DFT results

With PBEsol, we obtain for orthorhombic CaCu$_{2}$O$_{3}$ (Cmmm) a density of electronic states g(E) within roughly 0.2 eV on either side of the Fermi level of 0.326 states/eV per atom, an arithmetic mean of the Voigt and Reuss shear moduli of 48.78 GPa, a Young's modulus E in the Hill approximation of 128.5 GPa, a polycrystalline Poisson's ratio ν (Hill average) of 0.317, a polycrystalline longitudinal sound velocity of 5.985 km/s and a speed of sound (shear waves, polycrystal) of 3.097 km/s. Calculations on monoclinic Cu$_{4}$Al$_{2}$InBS$_{8}$ (C2) with PBEsol yield a directional harmonic mean hole mass ⟨1/m$_{h}$*⟩⁻¹ of 0.744 m_0. With r2SCANh, we obtain for tetragonal Mg$_{4}$ZnSeTe$_{4}$ (I-4m2) (using the Cd$_{4}$ZnSeTe$_{4}$ cell parameters) a calculated direct band gap of 2.846 eV. With HSE06+D3, we obtain for triclinic Al$_{4}$Te$_{4}$BrClI$_{2}$ (P1) a calculated direct band gap of 2.840 eV and a directional harmonic mean hole mass ⟨1/m$_{h}$*⟩⁻¹ of 0.642 m_0. Calculations on orthorhombic FePdPtAu$_{5}$ (Pmm2) with HSE06 (remark: not the ground state) yield a formation enthalpy of -0.1 eV/atom. With SevenNet-l3i5 (machine-learned potential), we obtain for monoclinic Pb$_{2}$SnMgTe$_{4}$ (C2/m) a softest optical mode frequency at q = 0 (negative if unstable) of 37.40 cm-1. With PET-OMat-S+D3(BJ) (machine-learned potential), we obtain for orthorhombic Ba$_{2}$ZnS$_{3}$ (Pnma) an atomic volume of 26 Å^3/atom. As measured, Ba2ZnS3 (Pnma) has a volume of 26.74 Å³/atom (diffraction). Calculations on Cu7Ni (Fm-3m) with PBEsol yield an atomic volume of 11 Å^3/atom. Calculations on tetragonal NiAg$_{7}$ (I4/mmm) with PBEsol yield a density of electronic states g(E) within roughly 0.2 eV on either side of the Fermi level of 0.371 states/eV per atom, an arithmetic mean of the Voigt and Reuss shear moduli of 38.59 GPa, a Young's modulus E in the Hill approximation of 105.2 GPa, a stiffness matrix element C11 of 156.2 GPa, a stiffness matrix element C12 of 113.5 GPa and a stiffness matrix element C13 of 114.2 GPa. With AM05, we obtain for Ti3VRu4 (P4/mmm) (remark: doubtful: it includes the strain energy of another functional's geometry) a formation enthalpy of -0.6 eV/atom. With LDA, we obtain for monoclinic YSc$_{2}$Al$_{3}$N$_{6}$ (Cm) an electron effective mass of 0.33 m_0. With SevenNet-l3i5 (machine-learned potential), we obtain for tetragonal Na$_{6}$PNbS$_{8}$ (P-4m2) a compression modulus of 7 GPa. With rev-vdW-DF2, we obtain for PdS2O5 (C2/c) (-1.2% biaxial strain in the (010) plane) a lattice parameter a of 11.45 Å, a cell length b of 6.375 Å, a cell length c of 6.306 Å, a density of 3.616 g/cm³, a mean nearest-neighbour distance of 1.604 Å and a shortest S–neighbor distance in the first coordination shell of 1.517 Å. With r²SCAN, we obtain for monoclinic CrRu$_{2}$ (C2/m) (under biaxial strain of -2.4% in the (001) plane) a density of electronic states g(E) within roughly 0.2 eV on either side of the Fermi level of 0.972 states/eV per atom, a strain-induced change in total energy of 28.97 meV/atom and an average in-plane normal stress (+ tensile, − compressive) of -15.43 GPa. Calculations on orthorhombic MnRhNiZn (Pmmm) with HSE06 (remark: doubtful: it includes the strain energy of another functional's geometry) yield a formation enthalpy of -0.4 eV/atom. Calculations on monoclinic InGeBi (Cm) with PBEsol yield an atomic volume of 26 Å^3/atom. With PBEsol, we obtain for cubic Ge$_{7}$C (P-43m) (under biaxial strain of +0.8% in the (111) plane) a density of electronic states g(E) within roughly 0.2 eV on either side of the Fermi level of 0.093 states/eV per atom, a strain-induced change in total energy of 1.338 meV/atom and an average in-plane normal stress (+ tensile, − compressive) of 1.452 GPa. With LDA, we obtain for rhombohedral KGdSSe (R3m) a magnetic moment per atom of 1.8 μB per atom. With r2SCAN+D3(BJ), we obtain for beta-PbO an electron effective mass of 0.34 m_0. With rVV10, we obtain for C7H4BrNS (P21) (at 4.5 GPa) an atomic volume of 10 Å^3/atom. Calculations on tetragonal PbO$_{2}$ (I4$_{1}$/amd) (under biaxial strain of +1% in the (100) plane) with HSEsol yield a calculated direct band gap of 1.489 eV, a strain-induced change in total energy of 2.174 meV/atom and an average in-plane normal stress (+ tensile, − compressive) of 2.221 GPa. With HSE06, we obtain for monoclinic FeCo$_{6}$Ga$_{3}$ (P2$_{1}$/m) a magnetic moment per atom of 1.2 μB per atom. With optB88-vdW, we obtain for tetragonal Nb$_{5}$IrGa$_{2}$ (I4/mmm) (remark: doubtful: it includes the strain energy of another functional's geometry) a formation enthalpy of -0.2 eV/atom. With r²SCAN, we obtain for trigonal BaMoAsO$_{6}$ (P-31m) a density of electronic states g(E) within roughly 0.4 eV on either side of the Fermi level of 0.197 states/eV per atom, a spin polarization near E$_{F}$ of 97.31 %, a maximum atom-resolved spin moment of 0.887 μ_B and a ΔE relative to the P312 configuration of 48.74 meV/atom.